Calculated properties

With PBEsol+D3(BJ), we obtain for a (11-20)-oriented surface of HgGeNAs (P3m1) (3.9 Å thick layer) (remark: doubtful: it includes the strain energy of another functional's geometry) an E_surf of 0.66 J/m².
In experiments on BN (cubic, F-43m), the electron affinity is -0.3 eV. With HSE06@PBE, we obtain for a two-dimensional (2D) nanosheet of BN (P-6m2) (layer count 1) an electron affinity of 0.99 eV.
Calculations on a (110)-oriented surface of MoFePtNi (P4mm) (3.8 Å thick layer) with PBE yield an avg. NN distance r_NN of 2.455 angstrom, a slab thickness d between the centres of the outermost atoms of 1.940 angstrom and a smallest interatomic separation of 2.359 angstrom.
Experimentally, Pr (Fm-3m) has a volume of 34.37 Å³/atom (diffraction). Calculations on Pr (P6_3/mmc) with MACE-MPA-0 (machine-learned potential) yield a V/N of 36.7 Å³/atom.
Calculations on the (110) surface of Ti2GaAl (P4/mmm) (8.0 Å film) with PBE yield an avg. NN distance r_NN of 2.770 angstrom, a slab thickness d between the centres of the outermost atoms of 6.144 angstrom and a smallest interatomic separation of 2.735 angstrom.
With PBEsol, we obtain for a neutral Se vacancy in Na2SeO4 (Fddd) (28-atom supercell, elemental reference states) (remark: doubtful: it includes the strain energy of another functional's geometry) a formation energy of 10.82 eV.
With optB88-vdW, we obtain for neutral interstitial O in PbRu3O8 (Cmmm) (supercell of 24 atoms) an electronic DOS in a window of about ±0.4 eV centered on the Fermi energy of 0.628 states/eV per atom.
Calculations on a sheet of SnGeSeTe (Pmc21) (2 layers) with rev-vdW-DF2 yield an energy of cleavage of 0.52 J/m².
With PBEsol, we obtain for a neutral Ti vacancy in D019 Ti3Ga (P6_3/mmc) (24-atom supercell, Ti-rich conditions) a formation energy of 2.08 eV.
With LDA, we obtain for Ge-site Sb (next to 4 Ge) in SnGe3 (P3m1) (substituted fraction x = 1/27) (remark: doubtful) an electronic DOS in a window of about ±0.4 eV centered on the Fermi energy of 0.153 states/eV per atom.
Calculations on Si-site In (site 5 of 5) in W3GeSi5 (Cm) (substituted fraction x = 1/15) with PBEsol yield an electronic DOS in a window of about ±0.4 eV centered on the Fermi energy of 0.192 states/eV per atom.
With PBE, we obtain for a (010)-oriented surface of Ge2BiSbTe5 (Cm) (6.1 Å thick layer) an electron affinity of 3.81 eV.
Calculations on a (001)-oriented surface of Pd3B (Pnma) (4.8 Å thick layer) with PBEsol yield a work function φ of 5.01 eV.
With PET-OMat-S (machine-learned potential), we obtain for RuNiGeSi (P21) (remark: without LO-TO splitting) an ω_max(Γ) of 359 cm⁻¹.
Calculations on neutral antisite Al on the In sublattice in InAlO3 (C2/m) (30-atom supercell, elemental reference states) with PBEsol yield a formation energy of -3.17 eV.
Calculations on VWN2 (Pmm2) with PBEsol yield a cell length a of 2.741 angstrom, a lattice constant b of 2.798 angstrom and a unit cell dimension c of 4.819 angstrom.
In experiments on Fe3Pt (Pm-3m), the ordered moment is 2.7 μB (for Fe). Calculations on L12 Fe3Pt (Pm-3m) with r²SCAN yield an electronic DOS in a window of about ±0.2 eV centered on the Fermi energy of 0.937 states/eV per atom, a degree of spin polarisation around E_F of -69.91 % and a highest spin moment of any atom of 2.975 μB.
Calculations on O-site F (next to 1 Sn) in Pb2TiSnO6 (I4mm) (doped with 16.7% fluorine) with HSE06 yield a computed maximum gap around the Fermi energy of 1.703 eV, a computed E_LUMO − E_HOMO of 1.266 eV, a total spin magnetic moment of the cell of 1 μB and a highest spin moment of any atom of 0.342 μB.
With PBE, we obtain for a neutral Hg vacancy in CsCl-type LaHg (Pm-3m) (32-atom cell) (remark: doubtful) an electronic DOS in a window of about ±0.4 eV centered on the Fermi energy of 1.195 states/eV per atom.
With r2SCAN+D3(BJ), we obtain for a (11-20)-oriented surface of ScAlO3 (R3c) (5.1 Å thick layer) a computed band gap of 4.17 eV.
With PBE, we obtain for MoCrO4 (Cmmm) (remark: not the ground state) a V/N of 10.6 Å³/atom.
With MACE-MPA-0 (machine-learned potential), we obtain for the (11-20) surface of NbMoN2 (P63/mmc) (7.3 Å film) an E_surf of 2.03 J/m².
Calculations on a (110)-oriented surface of CsKO (F-43m) (9.3 Å thick layer) with HSE06@PBE yield a computed smallest direct gap of 2.357 eV.
With WC, we obtain for Fe2PdNi (P4/mmm) an electronic DOS in a window of about ±0.4 eV centered on the Fermi energy of 0.754 states/eV per atom, a degree of spin polarisation around E_F of -38.83 % and a highest spin moment of any atom of 2.717 μB.
Calculations on Ge substituting for Si in C40 TaSi2 (P6422) (5.56% Ge) with PBEsol yield a cell length a of 4.772 angstrom, a unit cell dimension c of 6.570 angstrom, an avg. dopant–NN distance (14 neighbors) of 2.858 angstrom and a ΔV/V (per-atom volumes) of 0.574 %.
Calculations on a (100)-oriented surface of BaCaZr2O6 (Imm2) (5.8 Å thick layer) with PBEsol yield an ionization potential (IP) of 4.97 eV.
With PET-OMat-S (machine-learned potential), we obtain for Ge-site C (site 4 of 6) in Ge6STe5 (P1) (substituted fraction x = 1/12) an energy of substitution of 4.05 eV.
With PBE, we obtain for Al-site Cd (next to 9 Al and 2 Ru) in RuCuAl12 (Amm2) (substituted fraction x = 1/48) (remark: doubtful: it includes the strain energy of another functional's geometry) an energy of substitution of 0.52 eV.
Calculations on Cu2HfP2 (P-3m1) with r²SCAN yield a computed band gap of 0.00 eV.
With PBEsol, we obtain for a (110)-oriented surface of Ni2AuSn (Fm-3m) (6.5 Å thick layer) an avg. NN distance r_NN of 2.594 angstrom, a slab thickness d between the centres of the outermost atoms of 4.555 angstrom and a smallest interatomic separation of 2.550 angstrom.
Calculations on Sn2SSe (Pmn2_1) with PET-MAD-S 1.6 (machine-learned potential) yield a V/N of 26.8 Å³/atom.
Calculations on a (110)-oriented surface of IrO2 (P4_2/mnm) (12.6 Å thick layer) with PBE yield an electronic DOS in a window of about ±0.2 eV centered on the Fermi energy of 0.610 states/eV per atom.